Calculated properties

## monoclinic Li2CrInO4 (No. 12)
DFT-HSE06 results
calculated energy band gap: 4.1 eV

## rhombohedral Li2CdSnBr6 (No. 146)
DFT-r2SCAN results
lowest optical-branch frequency at the BZ center (negative for an imaginary mode): 50.86 cm^-1

## tetragonal ordered Mg0.5Zn0.5S (No. 122)
DFT-PBEsol results
calculated minimum direct energy gap: 2.682 eV

## tetragonal Sc3Ru2Cd (No. 123)
rev-vdW-DF2 results
remark: doubtful: it includes the strain energy of another functional's geometry
formation energy: -0.6 eV per atom

## hexagonal Zr4RuAlC2 (No. 187)
PBEsol+DMFT results
largest persistent d-electron local moment in the paramagnet: 0.170 μ_B
maximum short-time (τ = 0) d-shell moment: 1.498 μ_B
mass enhancement m*/m: 1.081

## tetragonal ordered Sn0.25Ge0.5Si0.25Te2 (No. 81)
DFT-r2SCAN results
lowest optical-branch frequency at the BZ center (negative for an imaginary mode): 27.40 cm^-1

## tetragonal FeNi5Zn2C2 (No. 139)
DFT-PBEsol results
formation energy: -0.1 eV per atom

## tetragonal ordered BeSn0.5Ge0.5As2 (No. 82)
DFT-PBEsol results
hole eff. mass (directional harmonic avg.): 0.161 m_0
arithmetic mean of the Voigt and Reuss shear moduli: 47.20 GPa
isotropic Young's modulus in the Voigt–Reuss–Hill (VRH) scheme: 115.8 GPa
C11: 116.0 GPa
C12: 49.63 GPa

## Li3TaO4 (C2/m), -1% biaxial strain in the (001) plane
DD-PBE0 results
calculated minimum direct energy gap: 4.738 eV
experimental value: unstrained Li3TaO4 (alloy, Fm-3m): smallest direct gap 4.95 eV (diffuse reflectance)

## orthorhombic InGaAlSb3 (No. 36)
AM05 results
remark: doubtful: it includes the strain energy of another functional's geometry
formation energy: -0.1 eV per atom

## PtSe (R3m)
DFT-PBEsol results
remark: without LO-TO splitting
highest optical phonon frequency at Γ: 240 cm^-1

## tetragonal CsNaHgSe2 (No. 119)
DFT-PBEsol results
incompressibility: 22 GPa

## monoclinic ordered MnS0.8Se0.2 (No. 8)
SevenNet-0 (machine-learned potential) results
remark: not the ground state
formation energy: -0.5 eV per atom

## hexagonal C6N6O3 (No. 176)
MACE-MPA-0+D3(BJ) (machine-learned potential) results
remark: without LO-TO splitting
highest optical phonon frequency at Γ: 2180 cm^-1

## rhombohedral NaBiS2 (No. 160)
DFT-r2SCAN results
κ_l,avg (300 K): 1.865 W/m-K
lattice thermal conductivity perpendicular to the c axis at room temperature: 2.237 W/m-K
c-axis phonon thermal conductivity κ_ph at room temperature: 1.121 W/m-K
mean κ_lat of the monoisotopic crystal at room temperature: 1.865 W/m-K

## α-TeO2, uniaxial strain ∥ [100]: +2.4%
MACE-MPA-0 (machine-learned potential) results
ΔE vs. the undeformed cell: 0.739 meV/atom
σ (uniaxial, tension positive): 0.628 GPa